Computed values

At the r2SCAN level, Sr12Ca3Mg [P4/mmm] shows an atomic volume of 51.4 A^3/atom.
At the r2SCAN+U level, CuLiF3 [No. 9] shows an atomic volume of 10.3 A^3/atom.
According to r2SCAN, AgTaTi2 [No. 123] has an atomic volume of 17.5 A^3/atom.
According to r2SCAN, Al2Ga2Ag5 [No. 12] has an atomic volume of 17.0 A^3/atom.
According to r2SCAN+U, Ba4CaCu2O9C [No. 38] (remark: Its Cu is formally divalent, but has no moment here. Opposed spins weren't tried, and may lie lower and have a far wider gap, so this state and its values may be false) has an atomic volume of 16.0 A^3/atom.
According to r2SCAN, Pt3Rh2Sc4 [No. 12] has an atomic volume of 16.9 A^3/atom.
At the r2SCAN level, WAmBaKO6 [No. 216] shows an atomic volume of 15.2 A^3/atom.
According to r2SCAN, IrAlLi4O6 [No. 5] has an atomic volume of 8.6 A^3/atom.
According to r2SCAN, AlGaPd2Ba [No. 129] has an atomic volume of 21.5 A^3/atom.
Experiment gives Mn3AsO8H4 (Pnma) a volume of 10.31 Å³/atom (293 K, diffraction). At the r2SCAN+U level, flinkite (Mn3AsO8H4) shows an atomic volume of 10.4 A^3/atom.
According to r2SCAN+U, CoAgF4 [No. 2] has an atomic volume of 13.6 A^3/atom.
At the r2SCAN level, Pt2As [No. 12] shows an atomic volume of 17.2 A^3/atom.